| Formula | Space group | System | Functional | Remark | Result | experimental value |
|---|---|---|---|---|---|---|
| BaHSeI | P63mc | on the lattice of BaHSI | DFT (r2SCAN) | doubtful | hole mass (harmonic mean over directions) 1.990 m_e | - |
| Cd3Ag2Au4 | No. 12 | -1.6% isotropic strain within the (010) plane | hybrid DFT (HSE06) | - | density of states within about 0.2 eV of the Fermi level 0.253 states/eV per atom | - |
| Fe2NbBa3S9 | No. 164 | - | DFT (r2SCAN) | - | volume 22.2 Å³/atom | - |
| ordered BeSn0.5Ge0.5P0.5As1.5 | No. 1 | external pressure of 1.5 GPa | r²SCAN50 | - | theoretical smallest direct gap 3.528 eV | - |
| WNbTaHfC4 | No. 8 | - | hybrid DFT (HSE06) | - | theoretical band gap 0.00 eV | - |
| Ga3Co4Mn | No. 123 | - | DFT-PBEsol | - | theoretical band gap 0.00 eV | - |
| Ru2Ba4SO7 | No. 12 | - | DFT-PBEsol | - | density of states within about 0.4 eV of the Fermi level 0.543 states/eV per atom; shear modulus (Hill average) 42.76 GPa; Young's modulus (Hill average) 114.0 GPa; Poisson's ratio (Hill average) 0.333; longitudinal speed of sound in a polycrystal 5.056 km/s; transverse speed of sound in a polycrystal 2.532 km/s | - |
| AlIn2P3 | No. 12 | +2.25% isotropic strain within the (001) plane | r²SCAN+rVV10 | - | volume 19.8 Å³/atom | - |
| CrFe2Ni5 | I4/mmm | - | SCAN+rVV10 | - | density of states within about 0.2 eV of the Fermi level 0.855 states/eV per atom; spin polarisation near the Fermi level -0.55 %; largest spin moment on one atom 2.862 μB | - |
| In3Te4 | R-3m | +3% uniaxial strain along [0001], other dimensions held | vdW-DF | - | density of states within about 0.2 eV of the Fermi level 0.201 states/eV per atom | - |
| ZnNiAs | No. 31 | - | AM05 | doubtful: it includes the strain energy of another functional's geometry | energy of formation -0.13 eV/atom | - |
| MnZrSrBaO6 | No. 216 | moments aligned in the same direction | DFT (LDA) | - | largest spin moment on one atom 2.328 μB | - |
| Mn3WO6 | R-3 | - | DFT (LDA) | not the ground state | net moment 1.50 μB/atom | - |
| GaFeMo | No. 107 | - | DFT (r2SCAN) | doubtful | bulk modulus 224 GPa | - |
| C10H10Cl2HgN6O2 | P-1 | at 4.5 GPa | r²SCAN+D3(BJ) | - | volume 9.2 Å³/atom | C10H10Cl2HgN6O2 (P-1) at ambient pressure: volume 11.54 Å³/atom (298 K, diffraction) |
| ZrTi3O8 | Pm | -1.2% uniaxial strain along [010] | hybrid DFT (HSE06) | - | theoretical smallest direct gap 4.316 eV | - |